DFT results

Crystal & Space group & Case & Functional & Remark & Result & measured \\
\hline
Nb-Mo compound Nb3Mo & P4/mmm & (102) slab & r²SCAN & - & vacuum work function 4.55 eV & - \\
Al5As3S3 & Cm & - & r²SCAN+rVV10 & - & calculated energy band gap 1.99 eV & - \\
antipolar orthorhombic zirconium(IV) oxide & - & - & DD-RSH-CAM with spin-orbit coupling & - & calculated energy band gap 6.29 eV & ZrO2 (phase not stated): band gap 5.7 eV (approximate) \\
ordered Sr0.75Ca0.25HfO3 & Pm & (101) slab & r²SCAN & - & surface energy γ 1.33 J/m2 & - \\
MnFeCo2 & P4/mmm & - & r²SCAN & - & formation energy from the elements -0.20 eV atom⁻¹ & - \\
Ba-Pd-Ga compound BaPdGa & Pnma & - & r²SCAN & - & magnetization M 0.00 μB/atom & - \\
zirconium titanium carbide ZrTiC & Imma & (110) slab, slab: large & the study of adsorption in BEEF-vdW (on RPBE's structures) & - & BEEF-vdW ensemble uncertainty in the H adsorption energy 0.14 eV & - \\
Zr-Co-Al compound Zr6CoAl2 & P-62m & (11-21) slab & r²SCAN & - & surface energy γ 1.78 J/m2 & - \\
delafossite CuRhO2 & R-3m & (01-12) surface & the study of adsorption in HSE06+D4 (starting from r²SCAN's structures) & - & HSE06-D4 adsorption energy of CO -1.89 eV & - \\
barium strontium zinc phosphide BaSrZnP2 & Cmc2_1 & - & r²SCAN+rVV10 & - & D_calc 4.41 g cm⁻³; energy relative to competing phases -5 meV per atom; cohesive energy 3.71 eV atom⁻¹ & - \\
ZrNbPd6 & P4/mmm & (001) surface & r²SCAN & - & surface energy γ 1.68 J/m2 & - \\
ScAu2Al & Fm-3m & - & r²SCAN & - & formation energy from the elements -0.73 eV atom⁻¹ & - \\
zirconium tantalum nitride ZrTa2N & P4/nmm & (001) slab, slab: large & r²SCAN & - & energy of nitrogen adsorption with the regularized-restored SCAN (r²SCAN) functional 0.92 eV & - \\
Dy5BS4 & I4/m & - & r²SCAN & - & G 66 GPa; Young's modulus of elasticity 161 GPa & - \\
HfSe & P-6m2 & (11-22) surface & r²SCAN & - & surface energy γ 1.55 J/m2 & - \\
Ga4GeC4 & P6_3mc & - & r²SCAN+rVV10 & - & D_calc 6.04 g cm⁻³; energy relative to competing phases 457 meV per atom; cohesive energy 4.77 eV atom⁻¹ & - \\
Sc-Hf compound ScHf & P-6m2 & (10-11) slab & PBEsol & - & surface energy γ 1.63 J/m2 & - \\
CuGeAsTe & R3m & (0001) slab & RPBE & relaxed again to a volume 9% larger than its try's & adsorption energy of CO calculated with the RPBE functional -0.67 eV; adsorption energy of COOH calculated with the RPBE functional 0.12 eV; difference in adsorption energies ΔΔE_ads(CO − COOH) at the RPBE level -0.79 eV & - \\
Pd-In-Ga compound Pd2In2Ga & P-3m1 & - & r²SCAN & - & D_calc 9.15 g cm⁻³; energy relative to competing phases 8 meV per atom; cohesive energy 3.71 eV atom⁻¹; D(E_F) 0.25 per eV per atom & - \\
Sr-Mg compound SrMg5 & P6/mmm & (20-21) slab & r²SCAN & - & surface energy γ 0.72 J/m2 & - \\
yttrium aluminum oxide Y3AlO6 & R-3 & - & r²SCAN+rVV10 & - & magnetization M 0.00 μB/atom & - \\
In2AsP & P-4m2 & - & QSGW with the vertex & - & fundamental gap from vertex-corrected quasiparticle self-consistent GW 1.02 eV; E_g^dir (QSGW + vertex) 1.02 eV & - \\
Nb-Pt compound NbPt3 & Pmmn & - & PBEsol & - & G 98 GPa; Young's modulus of elasticity 265 GPa & - \\
TaIrSi & Pnma & - & r²SCAN & - & volume 14.7 Å3/atom & volume 14.64 Å³/atom (diffraction) \\
scandium osmium molybdenum oxide Sc15OsMo8O48 & Fmm2 & - & r²SCANh & - & D_calc 4.79 g cm⁻³; energy relative to competing phases 65 meV per atom & - \\
dysprosium molybdenum oxide Dy5Mo2O12 & C2/m & - & r²SCAN & - & elongation of the crystal's equilibrium form 1.28; flatness of the Wulff construction 1.21; relative area of the most exposed facet family in the Wulff construction 53 %; weighted surface energy of the Wulff shape 1.24 J/m2; ΔE_f (5 nm particle) -3.245 eV atom⁻¹; sphericity of the Wulff shape 0.89 & - \\
La-Cu-In compound LaCu2In & Fm-3m & (110) slab & r²SCAN & - & surface energy γ 1.04 J/m2 & - \\
Ba3In2O5Te & P4/mmm & - & HSE06 & - & volume 19.7 Å3/atom & - \\
BaCaAg3 & Cmcm & - & PBEsol & - & volume 27.3 Å3/atom & - \\
La2Cu2Ag & Cmmm & - & LDA & - & volume 21.3 Å3/atom & - \\
cesium iridium vanadium fluoride Cs12Ir3VF28 & Immm & - & r²SCAN & the magnetic order is undecided & max. atomic moment 0.77 μB; J_s 0.05 T & - \\
olivine-type NaSmGeO4 & - & - & HSE06 & 4f levels left out & calculated energy band gap 5.38 eV & - \\